Simulation summary

K2PtCl6-type Rb₂MoCl₆ | PBE | volume 30.0 Å³/atom
BiScO2Cl2 [P4mm] | r2SCAN+rVV10 | volume 17.2 Å³/atom
YUPb₆ [P4/mmm, tetragonal] | r²SCAN | volume 28.8 Å³/atom
ThPtC6 [P-3m1] | r²SCAN | volume 12.4 Å³/atom
LiUN2 [P-3m1] | r²SCAN | volume 14.5 Å³/atom; vs observed: LiUN2 (I41/amd): volume = 13.31 Å³/atom (diffraction)
molybdenum mononitride [R3̄m, rhombohedral] | r²SCAN | volume 10.0 Å³/atom; vs observed: MoN (P63mc): volume = 10.01 Å³/atom (diffraction)
Li₂Mn₃B₂O₇ [Cc, monoclinic] | r²SCAN | volume 9.5 Å³/atom
LaOsGe [P4/nmm] | PBE | volume 22.5 Å³/atom
ScMg₂Ni₆B₂P [R3̄m, rhombohedral] | r²SCAN | volume 11.5 Å³/atom
ThTeCl2 [Cmc21] | r2SCAN+rVV10 | volume 30.4 Å³/atom
MnGeTe₂ [R3̄m, rhombohedral] | PBE | volume 25.6 Å³/atom
chlorine(I) oxide [I4₁/amd, tetragonal] | r2SCAN+D4 | volume 21.7 Å³/atom
Ta₂S₃ [P3̄1m, trigonal] | r2SCAN+rVV10 | volume 17.5 Å³/atom
LuAlF₆ [Fm3̄m, cubic] | r²SCAN | volume 15.2 Å³/atom
Li4AuCl5 [P-1] | r2SCANh | volume 19.0 Å³/atom
lithium manganese dioxide [P2₁/c, monoclinic] | r²SCAN | volume 8.8 Å³/atom; vs observed: LiMnO2 (Pmmn): volume = 9.26 Å³/atom (diffraction)